Calculated properties

According to PBE, Lu2SSe2 (space group P-6m2) has a volume of 28.3 Å³/atom.

At the CHGNet 0.3.0 (machine-learned potential) level, Ni3Pt2Co3 (space group P-4m2) shows a volume of 12.1 Å³/atom.

At the LDA level, CoGe (space group P63/mmc) shows a volume of 12.8 Å³/atom.

According to PBEsol, Cs2CuBiI6 (space group P4/mmm) has a volume of 41.1 Å³/atom.

At the PET-MAD-S 1.6 (machine-learned potential) level, AlInZn3O6 (space group R3m) shows a volume of 11.9 Å³/atom.

According to LAK, Ag2SrSi2 (space group I4/mmm) has a volume of 21.2 Å³/atom. As measured, Ag2SrSi2 (I4/mmm) has a volume of 20.11 Å³/atom (diffraction).

At the rev-vdW-DF2 level, Sn2CuAg (space group P4mm) (remark: doubtful) shows a volume of 20.5 Å³/atom.

According to r2SCAN, KCsGe2Br6 (space group Pm) has a volume of 36.5 Å³/atom.

According to PET-OMat-S (machine-learned potential), Ti2AlC MAX phase (space group P63/mmc) has a volume of 14.0 Å³/atom.

At the r2SCAN level, ZrSiSe4 (space group P-4m2) (external pressure of 0.5 GPa) shows a volume of 23.2 Å³/atom.

At the PBE+U level, FeNi2P2O8 (space group P21/c) shows a volume of 11.4 Å³/atom.

At the LDA level, AlGa2P3 (space group Cm) (Cm ordered phase, 39% dissimilar pairs) shows a volume of 19.7 Å³/atom.

At the GFN1-xTB (tight binding) level, InGa3N3Sb (space group P3m1) (-2% biaxial strain in the (0001) plane) shows a volume of 15.1 Å³/atom.

According to GFN1-xTB (tight binding), ordered AlP0.75As0.25 (space group Cm) (under uniaxial strain of -3.6% in the [010] direction) has a volume of 21.1 Å³/atom.

At the PBEsol level, ordered Sc0.6In0.4N (space group I4/mmm) shows a volume of 11.8 Å³/atom.

According to PBE, ordered Hf0.5Zr0.5O2 (space group P-4m2) has a volume of 11.4 Å³/atom.